Calculated properties

formula  symmetry  functional  remark  result  experiment
In2(CN2)3  R-3c  HISS  -  calculated band gap by HISS 3.91 eV; calculated excess of the least direct gap over the band gap by HISS 0.00 eV  -
enargite-type copper thiophosphate  -  HISS  -  calculated band gap by HISS 2.72 eV; calculated excess of the least direct gap over the band gap by HISS 0.19 eV  -
ZnBeSe2  I-42d  HISS  -  calculated band gap by HISS 3.92 eV; calculated excess of the least direct gap over the band gap by HISS 0.00 eV  -
2H-aluminum nitride  -  HISS  -  calculated band gap by HISS 6.61 eV; calculated excess of the least direct gap over the band gap by HISS 0.00 eV  band gap = 5.9 eV (wurtzite, 300 K)
CsPrS2  R-3m  HISS  4f levels left out  calculated band gap by HISS 3.44 eV; calculated excess of the least direct gap over the band gap by HISS 0.39 eV  -
In8Al(AsF6)7F6  R-3  HISS  -  calculated band gap by HISS 2.52 eV  -
Al4SiC4  Pnma  HISS  -  calculated band gap by HISS 2.48 eV; calculated excess of the least direct gap over the band gap by HISS 0.03 eV  Al4SiC4 (hexagonal, P63mc): band gap = 2.4 eV (single crystal, UV-Vis-NIR transmittance)
Ag2CdSiSeS3  Cm  HISS  -  calculated band gap by HISS 2.35 eV; calculated excess of the least direct gap over the band gap by HISS 0.13 eV  -